Calculated properties

formula	space group	system	functional	result	expt.
ZrTi4Co	P4/mmm	Ta substituting for Zr, 1 in 4	HSE03	density of states within about 0.4 eV of the Fermi level 0.855 states/eV per atom; spin polarisation near the Fermi level 2.92 %; net spin moment of the cell 1.869 μB; largest spin moment on one atom 1.534 μB	-
Fe3Ge	Pm-3m	-	N12	density of states within about 0.4 eV of the Fermi level 0.957 states/eV per atom; spin polarisation near the Fermi level -54.68 %; largest spin moment on one atom 2.084 μB	ordered moment 2.2 μB (for Fe, magnetization and Mossbauer spectroscopy)
Sc2AgCd	Pmma	-	DFT (LDA)	density of states within about 0.4 eV of the Fermi level 1.047 states/eV per atom	-
HfCoSi	Pnma, no. 62	substitutional Pd impurity at the Co site (Pd$_{\mathrm{Co}}$), 1-in-8 replacement	DFT (r2SCAN)	density of states within about 0.4 eV of the Fermi level 0.640 states/eV per atom	-
Sn$_{5}$Se$_{5}$S	C2/m, no. 12	-	optB88-vdW	density of states within about 0.4 eV of the Fermi level 0.423 states/eV per atom	-
SrAg$_{2}$Zn	R3m, no. 160	neutral Ag self-interstitial (Ag$_{\mathrm{i}}$), 32-atom supercell	DFT (r2SCAN)	density of states within about 0.4 eV of the Fermi level 0.413 states/eV per atom	-
Ta$_{11}$Nb	Cmmm, no. 65	-	rev-vdW-DF2	density of states within about 0.4 eV of the Fermi level 1.342 states/eV per atom	-
Ta$_{4}$MoSe$_{10}$	Cm, no. 8	substitutional Sb impurity at the Ta site (Sb$_{\mathrm{Ta}}$) (site 3 of 4), 1-in-12 replacement	DFT (r2SCAN)	density of states within about 0.4 eV of the Fermi level 0.463 states/eV per atom	-
Cs$_{2}$Mo$_{3}$As$_{3}$	P-6m2, no. 187	substitutional Al impurity at the As site (Al$_{\mathrm{As}}$) (site 2 of 2), 1-in-12 replacement	HSE12s	density of states within about 0.4 eV of the Fermi level 0.412 states/eV per atom	-
ZrCoGe	P4/nmm, no. 129	-	mBEEF	density of states within about 0.4 eV of the Fermi level 0.611 states/eV per atom	-
TiMo$_{3}$Te$_{8}$	Pmm2, no. 25	-	r2SCAN+rVV10	density of states within about 0.4 eV of the Fermi level 0.426 states/eV per atom	-
Cu3Au-type TiPt$_{3}$	-	substitutional Zr impurity at the Ti site (Zr$_{\mathrm{Ti}}$), 25% Zr-doped	r2SCAN+SOC	density of states within about 0.4 eV of the Fermi level 0.525 states/eV per atom	-
SrMgIn$_{3}$	I-4m2, no. 119	substitutional Ag impurity at the In site (Ag$_{\mathrm{In}}$) (5-fold site), 1-in-15 replacement	SCAN+rVV10	density of states within about 0.4 eV of the Fermi level 0.295 states/eV per atom	-
HfTaS2TeSe	-	sheet	optB86b-vdW	density of states within about 0.4 eV of the Fermi level 0.405 states/eV per atom	-
Nb$_{3}$Ru$_{4}$Al	P4/mmm, no. 123	neutral Nb vacancy (V$_{\mathrm{Nb}}$) (14-fold site), 32-atom supercell	DFT (r2SCAN)	density of states within about 0.4 eV of the Fermi level 0.600 states/eV per atom	-
PtTe$_{2}$	P-3m1, no. 164	substitutional Sn impurity at the Te site (Sn$_{\mathrm{Te}}$), 1-in-18 replacement	SCAN+rVV10	density of states within about 0.4 eV of the Fermi level 0.342 states/eV per atom	-